Calculated properties

According to r2SCAN, tetragonal LiMnO2 (I41/amd) has a largest atomic moment of 3.20 μB, a magnetisation of 0.00 T and a lead of parallel spins over the best other order of -84 meV per magnetic atom. As measured, LiMnO2 (Pmmn) has an ordered moment of 3.69 μB (for Mn, at 11 K, by neutron diffraction, on a powder).

At the r2SCAN+U level, BiFe3O6 (#146) shows a largest atomic moment of 3.98 μB, a magnetisation of 0.51 T and a lead of parallel spins over the best other order of -176 meV per magnetic atom.

At the r2SCAN level, beta-O5PV2 (#141) shows a largest atomic moment of 1.91 μB, a magnetisation of 0.65 T, a size of the spin polarisation at Fermi level of 100 % and a lead of parallel spins over the best other order of 8 meV per magnetic atom. Measurements on O5PV2 (C2/c) find an ordered moment of 1.2 μB (single crystal, for V, 4 K, single-crystal neutron diffraction). Measurements on VP0.5O2.5 (alloy, C2/c) find a saturation moment per atom of 0.0675 μB (2 K, magnetisation).

At the r2SCAN+U level, CrMnNiO4 (#74) (remark: the magnetic order is undecided) shows a largest atomic moment of 3.33 μB, a magnetisation of 0.32 T, a size of the spin polarisation at Fermi level of 100 % and a lead of parallel spins over the best other order of -51.4 meV per magnetic atom.

At the r2SCAN+U level, Mg2NiIrO6 (P-1) shows a largest atomic moment of 1.63 μB and a magnetisation of 0.00 T.

At the r2SCAN level, F6MnNi (#148) shows a largest atomic moment of 2.51 μB, a magnetisation of 0.64 T and a lead of parallel spins over the best other order of 2 meV per magnetic atom. As measured, F6MnNi (R-3) has a saturation moment per atom of 0.569 μB (LiSbF6 type, 4.2 K, magnetization vs 1/H).

According to r2SCAN, BiNaO6V2 (#107) has a largest atomic moment of 0.69 μB, a magnetisation of 0.00 T and a lead of parallel spins over the best other order of -12 meV per magnetic atom.

At the r2SCAN+U level, B2FeO4 (#7) shows a largest atomic moment of 3.36 μB, a magnetisation of 0.00 T and a lead of parallel spins over the best other order of -9 meV per magnetic atom.

According to r2SCAN+U, Al4CoO8Zn (#216) has a largest atomic moment of 2.49 μB, a magnetisation of 0.00 T and a lead of parallel spins over the best other order of -3 meV per magnetic atom.

According to r2SCAN, CdF2MnO (#24) has a largest atomic moment of 4.04 μB, a magnetisation of 0.00 T and a lead of parallel spins over the best other order of -51 meV per magnetic atom.

According to r2SCAN, CoH3Hf (#63) has a largest atomic moment of 1.06 μB, a magnetisation of 0.00 T, a size of the spin polarisation at Fermi level of 0.0 % and a lead of parallel spins over the best other order of -52 meV per magnetic atom.

According to r2SCAN, O3-potassium chromium disulfide has a largest atomic moment of 2.85 μB, a magnetisation of 0.43 T and a lead of parallel spins over the best other order of -0.2 meV per magnetic atom. As measured, it has an ordered moment of 3.04 μB (for Cr, powder neutron diffraction).